MnP-type PdSn: theory against experiment

Volume
- calculated, PET-OMAD-S (machine-learned potential): 18.88 Å³/atom
- calculated, AM05: 18.88 Å³/atom
- calculated, rev-vdW-DF2: 20.39 Å³/atom
- calculated, MACE-MPA-0 (machine-learned potential): 19.94 Å³/atom
- calculated, DFT-PBEsol: 18.96 Å³/atom
- calculated, DFT (LDA): 18.68 Å³/atom
- calculated, DFT-HSE06: 19.27 Å³/atom
- calculated, RPBE: 20.68 Å³/atom
- calculated, TPSS: 19.2 Å³/atom
- calculated, DFT-r2SCAN: 19.47 Å³/atom
- calculated, the RPA on the volume (on r2SCAN's orbitals): 18.92 Å³/atom
- calculated, BEEF-vdW: 20.47 Å³/atom
- calculated, rMS-RPBEl: 19.31 Å³/atom
- calculated, DFT-PBE: 19.97 Å³/atom
- lab: 18.74 Å³/atom (diffraction)

Band gap
- calculated, RPBE: 0.00 eV
- calculated, DFT-PBE: 0.00 eV
- calculated, DFT-HSE06: 0.00 eV
- calculated, LDA+SOC: 0.00 eV
- calculated, rVV10: 0.00 eV
- calculated, rMS-RPBEl: 0.00 eV
- calculated, BEEF-vdW: 0.00 eV
- calculated, DFT (LDA): 0.00 eV
- calculated, rev-vdW-DF2: 0.00 eV
- calculated, DFT-PBEsol: 0.00 eV
- calculated, DFT-r2SCAN: 0.00 eV
- calculated, PBEsol+SOC: 0.00 eV
- calculated, PBEsol+DMFT: 0.00 eV
- calculated, PW91: 0.00 eV
- lab: 0 eV (B31, a metal, no gap)